Computed values

formula & symmetry & system & functional & remark & result & experiment \\
\hline
Sn3S2Br2 & C2/m & - & hybrid DFT (HSE06) & - & computed E_g^dir 1.72 eV & - \\
Li2Ca6Zn & Fmmm & - & DFT (r2SCAN) & - & theoretical density 1.76 g/cm³; decomposition energy (negative if stable) 24 meV/atom; cohesive energy (E_coh) 1.95 eV/atom; D(E_F) 0.99 per eV per atom & - \\
pyrite-type MgSe2 & - & - & hybrid DFT (HSE06) & - & computed E_g^dir 2.92 eV; theoretical density 4.49 g/cm³; decomposition energy (negative if stable) -15 meV/atom & - \\
Li4SrAl & Cmcm & - & DFT (r2SCAN) & - & theoretical density 1.57 g/cm³; decomposition energy (negative if stable) 65 meV/atom; cohesive energy (E_coh) 1.97 eV/atom; D(E_F) 0.49 per eV per atom & - \\
MgHgTe2 & I-42d & - & DD-r2SCANH with spin-orbit coupling & - & energy by which the lowest direct gap exceeds the band gap with the DD-r2SCANH functional 0.00 eV & - \\
Mg4Nb6O19 & I23 & - & r2SCAN+rVV10 & - & net magnetization 0.00 μB/atom & - \\
La2InTe & Cmcm & - & r2SCAN+rVV10 & - & formation energy -1.25 eV/atom & - \\
TbOF & P21/c & - & r2SCAN+rVV10 & 4f moments left out & net magnetization 0.00 μB/atom & - \\
BaMg2P2 & P-3m1 & - & r2SCAN+rVV10 & - & shear modulus 42 GPa; elastic modulus (E) 100 GPa & - \\
PdAsSe & P213 & - & r2SCAN+rVV10 & - & formation energy -0.40 eV/atom & - \\
Lu2NS & P63/mmc & - & Ziman's formula (on r2SCAN's electron-phonon coupling, with PBEsol's spin-orbit correction) & - & (1/ρ)(dρ/dT) of the phonon-limited resistivity at 300 K in r2SCAN with any SOC correction 0.400 % per K & - \\
CuBe2GaSe4 & I-4 & - & hybrid DFT (HSE06) & - & computed band gap 2.49 eV & - \\
CuBSeS & Cc & - & MPB, on r2SCAN with the gap of HSE06 & - & minimum waveguide pitch (two guides, λ = 1550 nm) 1339 nm & - \\
LiAuO2 & I4122 & - & HSE06 with spin-orbit coupling & - & bandgap calculated using HSE06 with SOC 3.02 eV & - \\
delafossite AgScO2 & R-3m & - & hybrid DFT (HSE06) & - & computed E_g^dir 4.16 eV; computed electronic band gap E_g with SOC included 3.53 eV; theoretical density 5.54 g/cm³; decomposition energy (negative if stable) -28 meV/atom & optical gap = 3.8 eV (powder, diffuse reflectance) \\
TmCo2Ga3 & Cmcm & (311) surface & DFT (r2SCAN) & - & vacuum work function 4.22 eV & - \\
Ba5CdZn2 & I4/mcm & - & r2SCAN+rVV10 & - & compression modulus 17 GPa & - \\
Na2AuP & Cmcm & - & DFT (r2SCAN) & - & theoretical density 5.33 g/cm³; decomposition energy (negative if stable) -92 meV/atom; cohesive energy (E_coh) 2.81 eV/atom & - \\
CaZnSn2As4 & I-4 & - & r2SCAN+rVV10 & - & formation energy -0.35 eV/atom & - \\
Mg2SeS & P-4m2 & - & hybrid DFT (HSE06) & without LO-TO splitting & highest phonon wavenumber at q = 0 (without LO–TO splitting) 330 cm⁻¹ & - \\
Ti4MoN4 & I4/m & - & r2SCAN, for the best-conducting or the mean polarisation & above a zero of ε1 at 4.19 eV that is too damped to count & lowest plasmon excitation energy (polarization-averaged or polarized along the best-conducting direction) 13.42 eV & - \\
Pb7TiO16 & Immm & - & hybrid DFT (HSE06) & - & computed electronic band gap E_g with SOC included 1.03 eV; theoretical density 9.08 g/cm³; decomposition energy (negative if stable) 34 meV/atom & - \\
BaSnSb2 & I4/mcm & - & r2SCAN+rVV10, for the best-conducting or the mean polarisation & - & photon energy for an interband contribution of 1 to the imaginary permittivity (light polarized along the best-conducting direction or polarization-averaged) 0.79 eV & - \\
Ca3Al2O6 & I4/mmm & - & Boltzmann equation in the hybrid HSE06 & - & relative coherence contribution to the lattice thermal conductivity at 300 K (BTE, HSE06) 12.08 %; ratio of maximum to minimum directional lattice thermal conductivity at 300 K from the Boltzmann transport equation with HSE06 1.84; HSE06-BTE phonon thermal conductivity at 300 K, minimised over all directions 4.37 W m-1 K-1; mean relative phonon linewidth at 300 K (HSE06) 2.9 %; directionally averaged HSE06 κ_L at 300 K 6.82 W m-1 K-1 & - \\
Sr2Rh12Bi7 & P-6 & - & DFT (r2SCAN) & - & second-highest principal plasma energy divided by the highest 0.70; solar absorption efficiency of a flat surface 44 %; light transmittance τ_v of a layer of thickness 10 nm under daylight illumination 28 %; plasmonic quality factor −ε_1/ε_2 at 633 nm 0.07; R(633 nm) 54 %; difference in reflectivity between polarization directions at a wavelength of 633 nm 6 points & - \\
Sc3ZrO & R3m & - & DFT (r2SCAN) & - & compression modulus 86 GPa & - \\
NaNiIO6 & P312 & - & DFT (r2SCAN) & - & aa component of the lattice thermal conductivity tensor at 300 K (BTE with r2SCAN force constants) 18.77 W m-1 K-1; lattice contribution to the thermal conductivity along b at 300 K (Boltzmann transport, r2SCAN meta-GGA) 18.77 W m-1 K-1; c-axis κ_lat at 300 K from first-principles Boltzmann transport (r²SCAN) 1.60 W m-1 K-1; mean free path above which phonons carry half of the heat at 300 K (Boltzmann transport, r²SCAN) 40.7 nm; mean κ_lat at 300 K with no phonon–isotope scattering (r2SCAN phonon BTE) 13.13 W m-1 K-1; 4ph scattering rate Γ_4ph normalised by the total rate for heat-carrying modes at 300 K (BTE with r2SCAN force constants) 10.8 % & - \\
SbTe2Se6 & P-31m & - & r2SCAN+rVV10 & - & formation energy -0.06 eV/atom & - \\
GaAlN2 & P3m1 & - & ensemble Monte Carlo (on r2SCAN's valleys corrected by HSE06) & - & electron v_avg from x = 0 to 50 nm under an applied field of 100 kV/cm 1.89 10⁷ cm/s; v_drift (electrons, F = 100 kV/cm) 2.06 10⁷ cm/s & - \\
Hf2NiGa3 & R-3m & (11-20)-oriented surface, no spin & DFT-PBEsol & - & vacuum work function 4.42 eV & - \\
spinel CoFe2O4 & Fd-3m & - & r2SCAN+U & without scattering by spins & a-axis lattice thermal conductivity κ_lat at 300 K (r2SCAN+U, phonon BTE) 22.41 W m-1 K-1; b-axis κ_L at 300 K from the phonon BTE with r2SCAN+U 22.41 W m-1 K-1; r²SCAN+U Boltzmann transport lattice thermal conductivity κ_lat along [001] at 300 K 22.41 W m-1 K-1; maximum directional κ_L at 300 K from the r2SCAN+U phonon Boltzmann transport equation 22.41 W m-1 K-1; average lattice thermal conductivity of the isotopically pure crystal at 300 K (BTE, r2SCAN+U) 22.46 W m-1 K-1 & thermal conductivity = 6.28 W/(m K) (inverse spinel, 298 K, approximate value) \\
Cs2IrOCl5 & I4mm & - & DFT (r2SCAN) & - & V/N 29.9 Å^3/atom & - \\